Within SevenNet-0 (machine-learned potential), Mg2SnSiO6 (space group R3) is found to have a shear modulus (Hill average) of 78.86 GPa, a Young's modulus (Hill average) of 202.8 GPa, an elastic constant C11 of 319.6 GPa, an elastic constant C12 of 136.8 GPa, an elastic constant C13 of 76.01 GPa and an elastic constant C33 of 237.6 GPa.
B4 MgO (on the lattice of ZnO) was studied in PET-MAD-S 1.6 (machine-learned potential), where its shear modulus (Hill average) equals 51.84 GPa, its Young's modulus (Hill average) equals 136.5 GPa, its elastic constant C11 equals 203.7 GPa, its elastic constant C12 equals 101.3 GPa, its elastic constant C13 equals 83.16 GPa and its elastic constant C33 equals 179.6 GPa. Experimentally, unstrained MgO (Fm-3m) has a Young's modulus of 310 GPa (ceramic, typical value). Experimentally, unstrained MgO (periclase, Fm-3m) has a shear modulus of 130.3 GPa (298 K).
Within PET-OMat-S (machine-learned potential), HfZrN2 (space group P-6m2) is found to have a shear modulus (Hill average) of 125.1 GPa, a Young's modulus (Hill average) of 317.6 GPa, an elastic constant C11 of 426.4 GPa, an elastic constant C12 of 138.1 GPa, an elastic constant C13 of 90.60 GPa and an elastic constant C33 of 585.1 GPa.
Within PET-OMat-S (machine-learned potential), Au2 Cu1 In3 Sn6 (space group P-3m1, #164) is found to have a shear modulus (Hill average) of 8.30 GPa, a Young's modulus (Hill average) of 22.86 GPa, an elastic constant C11 of 48.37 GPa, an elastic constant C12 of 31.17 GPa, an elastic constant C13 of 26.98 GPa and an elastic constant C33 of 28.91 GPa.
Within DFT (PBE), Br1 Cs2 I1 (space group P4/mmm, #123) is found to have a shear modulus (Hill average) of 4.49 GPa, a Young's modulus (Hill average) of 11.56 GPa, an elastic constant C11 of 14.77 GPa, an elastic constant C12 of 9.27 GPa and an elastic constant C13 of 3.17 GPa.
Ge1 Si1 (space group Cm, #8) was studied in GFN1-xTB (tight binding), where its shear modulus (Hill average) equals 39.49 GPa and its Young's modulus (Hill average) equals 101.2 GPa.
wurtzite GaP (space group P63mc) (on the lattice of AlP) was studied in DFT (PBEsol), where its shear modulus (Hill average) equals 51.61 GPa, its Young's modulus (Hill average) equals 127.1 GPa, its elastic constant C11 equals 153.6 GPa, its elastic constant C12 equals 47.79 GPa and its elastic constant C13 equals 31.43 GPa. As measured, unstrained GaP (F-43m) has a shear modulus of 56.5 GPa and a Young's modulus of 140 GPa.
Cd6 S3 Se1 Te2 (space group P3m1, #156) was studied in Stillinger-Weber (force field), where its shear modulus (Hill average) equals 28.67 GPa, its Young's modulus (Hill average) equals 72.50 GPa, its elastic constant C11 equals 87.69 GPa, its elastic constant C12 equals 32.23 GPa, its elastic constant C13 equals 30.56 GPa and its elastic constant C33 equals 99.94 GPa.
anatase TiO2 was studied in Buckingham (force field), where its shear modulus (Hill average) equals 58.64 GPa, its Young's modulus (Hill average) equals 158.4 GPa, its Poisson's ratio (Hill average) equals 0.350, its longitudinal speed of sound in a polycrystal equals 8.080 km/s, its transverse speed of sound in a polycrystal equals 3.878 km/s and its elastic Debye temperature equals 577.8 K. In experiments on TiO2 (rutile, P42/mnm), the Young's modulus is 290 GPa, the Poisson's ratio is 0.28, the longitudinal speed of sound is 9.2 km/s (single crystal, 298 K, Hill average from single-crystal constants, Brillouin scattering), the transverse speed of sound is 5.137 km/s (single crystal, 298 K, Hill average from single-crystal constants, ultrasonic pulse) and the Debye temperature is 752 K (350 to 700 K, calorimetric, average from high-temperature heat capacity, heat capacity Debye fit). In experiments on TiO2 (tetragonal), the shear modulus is 113 GPa (293 K, polycrystal average from single-crystal data).
Within PET-OMat-S (machine-learned potential), rock-salt CrN (space group Fm-3m) (remark: not the ground state) is found to have a shear modulus (Hill average) of 136.0 GPa, a Young's modulus (Hill average) of 332.9 GPa, an elastic constant C11 of 452.9 GPa, an elastic constant C12 of 74.38 GPa, an elastic constant C44 of 108.8 GPa and a Poisson's ratio (Hill average) of 0.223. Experimentally, it has a Young's modulus of 400 GPa (B1-NaCl). Experimentally, CrN (Fm-3m) has a C11 of 540 GPa (film, X-ray diffraction strain analysis of a polycrystalline coating) and a Poisson's ratio of 0.22 (film).
TaSi4C5 (space group R3m) was studied in PET-OMat-S (machine-learned potential), where its shear modulus (Hill average) equals 112.2 GPa, its Young's modulus (Hill average) equals 283.7 GPa, its elastic constant C11 equals 409.3 GPa, its elastic constant C12 equals 103.0 GPa, its elastic constant C13 equals 79.90 GPa and its elastic constant C33 equals 464.7 GPa.
La1 O6 Ru2 Ti1 (space group R3, #146) was studied in MACE-MPA-0 (machine-learned potential), where its shear modulus (Hill average) equals 34.52 GPa, its Young's modulus (Hill average) equals 97.13 GPa, its elastic constant C11 equals 229.8 GPa, its elastic constant C12 equals 160.5 GPa, its elastic constant C13 equals 147.6 GPa and its elastic constant C33 equals 201.1 GPa.
Ge1 Pt2 Si1 (space group P21/m, #11) was studied in PET-OMat-S (machine-learned potential), where its shear modulus (Hill average) equals 50.21 GPa and its Young's modulus (Hill average) equals 135.9 GPa.
A15 Nb3Si was studied in SevenNet-l3i5 (machine-learned potential), where its shear modulus (Hill average) equals 83.76 GPa, its Young's modulus (Hill average) equals 219.1 GPa, its elastic constant C11 equals 331.1 GPa, its elastic constant C12 equals 119.7 GPa, its elastic constant C44 equals 71.67 GPa and its Poisson's ratio (Hill average) equals 0.308.
Within PET-OMat-S (machine-learned potential), Au (space group I4/mmm, #139) (remark: doubtful: it relaxed to a cell whose proportions differ from the given one's by over 8%) is found to have a shear modulus (Hill average) of 13.19 GPa, a Young's modulus (Hill average) of 38.36 GPa, an elastic constant C11 of 137.7 GPa, an elastic constant C12 of 136.9 GPa, an elastic constant C13 of 139.2 GPa and an elastic constant C33 of 147.3 GPa. As measured, Au (fcc, Fm-3m) has a shear modulus of 28 GPa (polycrystal) and a Young's modulus of 78 GPa.
Within PET-MAD-S 1.6 (machine-learned potential), Ge1 Hf2 O8 Si1 (space group C2/m, #12) is found to have a shear modulus (Hill average) of 136.2 GPa, a Young's modulus (Hill average) of 345.2 GPa, a Poisson's ratio (Hill average) of 0.268, a longitudinal speed of sound in a polycrystal of 7.457 km/s, a transverse speed of sound in a polycrystal of 4.200 km/s and an elastic Debye temperature of 635.3 K.